{"formula": "GeWO5", "sg": "Pmma", "case": "+0.5% uniaxial strain along [100]", "xc": "LDA", "remark": "doubtful", "DOS near E_F (about ±0.4 eV) [states/eV per atom]": 0.170}
{"formula": "ordered Hf0.5Zr0.5O2", "sg": "Cmmm, #65", "case": "+4.5% shear strain between [100] and [010]", "xc": "PBE", "remark": "without LO-TO splitting", "highest optical phonon frequency at Γ [cm-1]": 762}
{"formula": "IrMoO4", "sg": "Cmmm", "case": "at 15 GPa", "xc": "LDA", "remark": "not the ground state", "D(E_F) [states/eV per atom]": 0.553, "spin polarization near the Fermi level [%]": 29.84, "largest on-site spin moment [μ_B]": 0.259}
{"formula": "Co2Ni2PtSi3", "sg": "Pm, #6", "xc": "SevenNet-l3i5 (machine-learned potential)", "remark": "doubtful: it relaxed to a cell whose proportions differ from the given one's by over 8%", "G_Hill [GPa]": 47.29, "E_VRH [GPa]": 128.9}
{"formula": "Nb2SiN", "sg": "P4/mmm, #123", "xc": "PBEsol", "minimum optical phonon frequency ω_min at the Γ point (imaginary modes negative) [cm-1]": -162.1}
{"formula": "bulk Janus 3R-MoSSe", "case": "-2% biaxial strain in the (0001) plane", "xc": "GW (G0W0 from PBE)", "calculated E_g [eV]": 1.08, "expt.": "MoSSe (P3m1): band gap 1.96 eV (film, 1 layer, 13 K, scanning tunnelling spectroscopy)"}
{"formula": "PtNiCuAl3", "sg": "P3m1, #156", "xc": "MACE-MPA-0 (machine-learned potential)", "compression modulus [GPa]": 159}
{"formula": "ZrAlN2", "sg": "P-3m1, #164", "xc": "PET-OMat-S (machine-learned potential)", "V/N [Å³ per atom]": 10.7}